First-principles data

Crystal; Symmetry; System; measured; Method; Remark; Result
fluorite-type stannic oxide; -; -; SnO2 (P42/mnm): volume = 11.92 Å³/atom (diffraction); PBEsol; -; cell volume per atom 11.0 Å³ per atom
trigonal Ga2InNi6Mn3; P-3m1; -1.2% biaxial strain parallel to (0001); -; PBEsol; -; net magnetization 1.01 Bohr magnetons per atom
NiCu2Al3; P-3m1; -; -; PBE; -; "ρλ figure of merit for basal-plane transport 11.97 10⁻¹⁶ Ω m²; ρλ along the c-axis 12.90 10⁻¹⁶ Ω m²; Poisson's ratio (Voigt–Reuss–Hill average) 0.331; aggregate compressional wave velocity VP 5.934 km/s; speed of sound (shear waves, polycrystal) 2.982 km/s; Debye temperature derived from elastic moduli 425.0 K"
Ba5In4S7Te4; Imm2; -; band gap = 2.13 eV (optical absorption edge); AM05; -; calculated minimum direct band gap 1.253 eV
cubic In2RhLi; Fm-3m; -; -; vdW-DF-cx; -; "single-crystal elastic constant C44 66.77 GPa; Poisson's ratio (Voigt–Reuss–Hill average) 0.321; aggregate compressional wave velocity VP 4.189 km/s; speed of sound (shear waves, polycrystal) 2.150 km/s; Debye temperature derived from elastic moduli 278.4 K"
α-Zr; P63/mmc; -2.4% biaxial strain in the (0001) plane; "unstrained Zr (P63/mmc): density = 6490 kg/m³ (343 K); unstrained Zr (hcp, P63/mmc): a = 3.22 Å (298 K)"; PBEsol; -; "length of lattice vector a 3.108 Å; length of lattice vector c 5.238 Å; mass density 6.913 g/cc; average nearest-neighbor distance 3.108 Å; shortest bond length from Zr to its first coordination sphere 3.108 Å; largest Zr–ligand distance in the first coordination shell 3.175 Å"
hexagonal AlBN2; P-6m2; at a pressure of 1.5 GPa; -; PBE+D3(BJ); -; cell volume per atom 11.6 Å³ per atom
monoclinic W4SeS7; Cm; -2.4% biaxial strain parallel to (100), zero out-of-plane strain; -; PBE+D3(BJ); -; "average nearest-neighbor distance 2.402 Å; shortest bond length from W to its first coordination sphere 2.388 Å; largest W–ligand distance in the first coordination shell 2.517 Å"
orthorhombic Sn3GeO8; Cmmm; -; -; PBEsol; -; "length of lattice vector a 6.610 Å; b-axis lattice constant 6.637 Å; length of lattice vector c 6.268 Å; mass density 6.724 g/cc; average nearest-neighbor distance 1.973 Å"
L12 Pt3Ag; Pm-3m; -; -; LDA; without LO-TO splitting; ω_max(Γ) 213 1/cm
orthorhombic Ca2Sr2Sb2O; Imm2; -; -; r2SCAN; -; E_f -1.82 eV per atom
PbO; -; sheet; -; PBE; -; E_vac − E_CBM 2.02 eV
rhombohedral BiScO3; R3c; -; -; SevenNet-l3i5 (machine-learned potential); -; E_f -2.37 eV per atom
tetragonal Al5Ga2InN8; P-42m; -1.5% biaxial strain parallel to (001); -; PBE; doubtful; hole eff. mass (directional harmonic avg.) 0.563 mₑ
tetragonal IrAl2; I4/mcm; with the lattice vectors of Al2Cu; -; PBE; -; "orientationally averaged ρλ figure of merit 8.282 10⁻¹⁶ Ω m²; ρλ figure of merit for basal-plane transport 7.845 10⁻¹⁶ Ω m²; ρλ along the c-axis 9.322 10⁻¹⁶ Ω m²"
rhombohedral CrY2CaO6; R-3; -; -; PBEsol+U; -; net magnetization 0.20 Bohr magnetons per atom
orthorhombic PtSi; Pnma; -3.6% biaxial strain in the (001) plane; unstrained PtSi (B31, Pnma): band gap = 0 eV (a metal, no gap); r2SCAN; -; calculated VBM–CBM gap 0.00 eV
rhombohedral SnGeSi8; R3m; +0.75% biaxial strain parallel to (0001); -; PBE; -; cell volume per atom 22.3 Å³ per atom
trigonal ScInN2; P3m1; +2% uniaxial strain parallel to [1-100]; -; LDA; doubtful; hole eff. mass (directional harmonic avg.) 0.705 mₑ
tetragonal hafnium titanate (HfTiO4); I-4m2; at a pressure of 10 GPa; -; PBE; doubtful; lowest q = 0 optical phonon frequency ν_opt (minus sign if imaginary) -51.61 1/cm
trigonal Al10MoW; P312; -1% uniaxial strain parallel to [1-100]; -; PET-MAD-S 1.6 (machine-learned potential); -; "E(ε) − E(0) 0.976 meV atom⁻¹; applied uniaxial stress (σ > 0 for tension) -2.159 GPa"
rhombohedral SrBaF4; R-3m; -; -; GW (G0W0 from PBE); -; calculated minimum direct band gap 9.884 eV
SbAlPAs; Pmm2; -; -; PW91; -; calculated VBM–CBM gap 0.00 eV
rhombohedral Ga4InP3As2; R3m; +2% uniaxial strain parallel to [0001]; -; PBE; -; cell volume per atom 23.4 Å³ per atom